## PaSb2, (100)-oriented slab, approx. thickness 9 Å, Pb instead of the outermost Sb
r2SCAN meta-GGA results
remark: doubtful
net moment: 0.36 μB/atom

## HfZr3O8 (I-42m), neutral Cu interstitial, 24-atom cell
DFT (PBE) results
largest shift of a host atom: 0.269 Å

## SiSn (Pmma, no. 51)
LDA+SOC results
calculated gap between filled and empty levels: 0.000 eV

## orthorhombic ZnSiN2 (Pna21), (010) surface, 15.6 Å film
DFT (PBEsol) results
electron affinity: 3.49 eV

## F6PdPt (R-3, no. 148), (11-20) slab, 13.2-Å-thick slab
DFT (PBE) results
mean distance to the nearest neighbour: 1.962 Å
distance between the film's outermost nuclei: 13.00 Å
shortest distance between two atoms: 1.868 Å

## CrSiTe3, ultrathin sheet
DFT (PBEsol) results
ionization energy: 4.92 eV

## CoGe2Pd (Pmn2_1, no. 31), (100) slab, 6.8-Å-thick slab
r2SCAN meta-GGA results
density of states within about 0.2 eV of the Fermi level: 0.521 states/eV per atom

## Heusler AlMn2V, (110) slab, 6.1-Å-thick slab
DFT (PBEsol) results
remark: doubtful
mean distance to the nearest neighbour: 2.452 Å
distance between the film's outermost nuclei: 4.431 Å
shortest distance between two atoms: 2.420 Å

## O5RuW (Amm2, no. 38)
PET-OMAD-S (machine-learned potential) results
shear modulus (Hill average): 88.27 GPa
Young's modulus (Hill average): 231.9 GPa

## InLa2Ni2 (P4/mbm, no. 127)
DFT (PBEsol) results
volume: 21.6 Å³/atom

## V6CdGe (Pm-3)
PET-OMAD-S (machine-learned potential) results
volume: 13.8 Å³/atom

## O8Ru2TiW (Cmm2, no. 35), F-on-O substitution (F_{O}) (site 1 of 4), F doping level: 3.12%
r2SCAN meta-GGA results
remark: doubtful: the average over energy may be far from the value at the Fermi level itself, and can even change the other way
density of states within about 0.4 eV of the Fermi level: 0.358 states/eV per atom

## Fe2Si2Y (I4/mmm, no. 139), (100) slab, 3.9-Å-thick slab
DFT (PBE) results
remark: doubtful
density of states within about 0.2 eV of the Fermi level: 1.388 states/eV per atom

## GaIn3O6 (R3, no. 146)
DFT-LDA results
remark: doubtful: it includes the strain energy of another functional's geometry
energy of mixing from Ga2O3 and In2O3 in the R-3c structure: 18.93 meV/atom

## CoGeNiSi (P2_1, no. 4)
DFT (PBE) results
lattice constant a: 4.576 Å
lattice constant b: 4.554 Å
lattice constant c: 4.585 Å
density: 7.591 g/cm³
mean distance to the nearest neighbour: 2.369 Å
β of the conventional cell: 90.51 °

## AgGaO2 (P3m1), (11-20) surface, 9.3 Å film
DFT (PBE) results
remark: doubtful: the cells may differ in a second way, such as a distortion that only some of them made, so their differences needn't come from the stated change
electron affinity: 5.08 eV

## BaSb2O6 (P-31m)
DFT (PBEsol) results
volume: 15.9 Å³/atom
experiment: volume = 15.59 Å³/atom (294 K, diffraction)

## PtSSn (P2_13, no. 198), I-on-S substitution (I_{S}), I doping level: 25%
rSCAN results
calculated widest gap near the Fermi level: 0.393 eV
calculated gap between filled and empty levels: 0.000 eV

## N2ThY (P4/mmm, no. 123)
PET-MAD-S 1.6 (machine-learned potential) results
volume: 16.0 Å³/atom

## Ge5Sn3 (Cm, no. 8)
DFT (PBE) results
density of states within about 0.4 eV of the Fermi level: 0.194 states/eV per atom

## InS, ultrathin sheet
HSE06@PBE results
electron affinity: 4.29 eV

## B2LaRh3 (P6/mmm, no. 191), neutral vacancy on the Rh sublattice (V_{Rh}), 36-site supercell, all Δμ = 0 relative to the elemental phases
MACE-MPA-0 (machine-learned potential) results
defect formation energy: 2.87 eV

## Al3Lu (P6_3/mmc, no. 194), Pb-on-Al substitution (Pb_{Al}), 1/18 substitution
LAK results
density of states within about 0.4 eV of the Fermi level: 0.301 states/eV per atom

## Ga2AlInO6 (R3), Zn substituting for Ga (site 1 of 2), 1 in 8
DFT (PBE) results
calculated widest gap near the Fermi level: 2.217 eV
calculated gap between filled and empty levels: 0.000 eV